Computed values

Formula; Space group; Method; Remark; Volume [Å³/atom]; observed
W₈Ta; I4/mmm; SevenNet-0 (machine-learned potential); -; 16; -
CaBa₃O₄; Pm3̄m; DFT-LDA; -; 19; -
Pd₂HfMg; Cmmm; HSE06 hybrid DFT; -; 18; -
BiSb₃Si₆S₁₈; P3; PET-MAD-S 1.6 (machine-learned potential); -; 27; -
CaAu2SiS4; I222; DFT (PBEsol); -; 22; -
Ir4Rh3; I4/mmm; MACE-MPA-0 (machine-learned potential); -; 14; -
Hg₂Cd₃STe₄; P1; r2SCAN meta-GGA; -; 33; -
SnNaF₂Cl; P2₁/m; PET-MAD-S 1.6 (machine-learned potential); -; 19; -
SnCuAuAg; P3m1; DFT (PBEsol); -; 19; -
Ta₂PtTe₅Se; Cm; r²SCAN+rVV10; -; 27; -
In₄CdSb₄Se; Cm; DFT (PBEsol); -; 34; -
ZnPt₅Sc₂; Pbam; DFT (PBEsol); -; 15; -
KFrI₂; R3̄m; r2SCAN meta-GGA; -; 53; -
BiY₄P₃S₄; I4̄2m; HSE06 hybrid DFT; -; 21; -
InZn₄Cu₅; P4/mmm; r²SCAN+D3(BJ); -; 13; -
Sn₄Cd₄Se₅STe₂; I4mm; DFT (PBEsol); -; 25; -
CuIn; P4/mmm; r2SCAN meta-GGA; -; 17; -
Sr4Hf2Ti2O11; Pm; r2SCAN meta-GGA; -; 13; -
SrCoSeO6; P312; DFT (PBEsol); -; 12; -
AuHf₄GeC₂; Amm2; r2SCAN meta-GGA; -; 16; -
Sb₂Te₃; Fdd2; DFT (PBEsol); -; 32; Sb2Te3 (R-3m): volume = 31.97 Å³/atom (302 K, diffraction)
NiCoHf₂Si₂Ge₂; Pm; SevenNet-l3i5 (machine-learned potential); -; 16; -
Cu₆Ag; Immm; EAM (force field); -; 13; -
Zn₃MgGe₂Si₂O₁₂; P1; r2SCAN meta-GGA; -; 11; -
SnIr₂U₂; P4/mbm; rVV10; doubtful; 22; -
Ni₂Ge₃O₈; C2/m; r²SCAN+rVV10; -; 10; -
RuOsNa₂F₁₂; C2; SevenNet-0 (machine-learned potential); -; 16; -
Ag₄Pt₅; I4/mmm; r²SCAN+SOC; -; 16; -
full-Heusler AlCo₂Mn; -; SevenNet-l3i5 (machine-learned potential); -; 12; -
SnTiPb₂O₆; I4mm; MACE-MPA-0+D3(BJ) (machine-learned potential); -; 13; -
LaSeF; P6₃/mmc; r2SCAN meta-GGA; -; 21; -
SrMg5Se6; C2/m; r2SCAN meta-GGA; -; 22; -